DFT results

Formula & Space group & Case & Method & Volume [Å³ per atom] & experiment \\
\hline
monoclinic ordered Ge$_{1.5}$Si$_{1.5}$N$_{4}$ & Cc & at 10 GPa & r²SCAN & 10.9 & - \\
rhombohedral Ni$_{3}$Fe & R$\bar{3}$m & - & MACE-MPA-0 (machine-learned potential) & 11.2 & Ni3Fe (Pm-3m): volume = 11.14 Å³/atom (diffraction) \\
monoclinic ordered TaMoSe$_{3.5}$Te$_{0.5}$ & Pm & - & PBE+D3(BJ) & 21.1 & - \\
hexagonal RbAu$_{5}$ & P6/mmm & - & PET-OMAD-S (machine-learned potential) & 21.2 & volume = 21.29 Å³/atom (diffraction) \\
cubic SnTe$_{2}$ & Fd$\bar{3}$m & - & SevenNet-l3i5 (machine-learned potential) & 35.4 & - \\
BaSrZr2O6 & P4/mmm & - & PBE & 14.9 & - \\
tetragonal HfSF$_{2}$ & P4/mmm & - & WC & 20.6 & - \\
cubic Pd$_{2}$AgLi & Fm$\bar{3}$m & - & PBEsol & 14.6 & - \\
tetragonal WSeO$_{6}$ & P4/mmm & at 3 GPa & PET-OMat-S (machine-learned potential) & 12.8 & - \\
diamond cubic Si & - & - & PET-OMAD-S (machine-learned potential) & 20.1 & volume = 20.02 Å³/atom (298 K, diffraction) \\
cubic ordered Cd$_{0.75}$Hg$_{0.25}$Te & P$\bar{4}$3m & at 2 GPa & PET-OMAD-S (machine-learned potential) & 32.9 & - \\
cubic ordered BaHf$_{0.5}$Zr$_{0.5}$O$_{3}$ & Fm$\bar{3}$m & at 6 GPa & PBE & 14.5 & - \\